First-principles data

crystal & space group & case & experimental value & functional & remark & result \\
\hline
NbPt2S6 & C2/m & - & - & PBE+D3(BJ) & - & near-Fermi-level density of states (DOS, window half-width ≈ 0.2 eV) 0.551 states/eV per atom \\
zirconium nitride chloride (ZrNCl) & - & atomically thin sheet & - & PBE0@PBE & - & calculated VBM–CBM gap 3.82 eV \\
orthorhombic TiNbRu4RhAl3 & Amm2 & - & - & DFT (PBEsol) & - & mass density 8.691 g cm⁻³; mean nearest-neighbour (NN) spacing 2.557 Å; unit-cell edge length a 3.071 Å; b lattice parameter 4.282 Å; cell length c 21.18 Å; mean Rh-site bond distance (CN = 14) 2.817 Å \\
trigonal Al3NAs2 & P3m1 & - & - & DFT (PBEsol) & - & mass density 3.693 g cm⁻³; mean nearest-neighbour (NN) spacing 2.177 Å; unit-cell edge length a 3.708 Å; cell length c 9.244 Å; mean N-site bond distance (CN = 4) 2.115 Å \\
α-nickel(II) sulfide & P63/mmc & starting from the P63mc structure & formation enthalpy -92.8 kJ/mol (NiAs type, 298 K) & DFT (PBEsol) & doubtful: it includes the strain energy of another functional's geometry & E_form -0.37 eV/atom \\
tetragonal PbVO3 & - & antiferromagnetic order between adjacent (110) planes & PbVO3 (P4mm): volume 13.45 Å³/atom (90 K, diffraction) & DFT (PBEsol) & - & mean atomic volume 13.3 A^3/atom \\
epsilon-indium monoselenide & - & - & band gap 1.31 eV (4 K, near-band-edge photoluminescence peak) & PBE0 & - & calculated Eg^dir 1.599 eV \\
trigonal Lu2MnFe3 & P3m1 & - & - & DFT (PBE) & - & E_form -0.11 eV/atom \\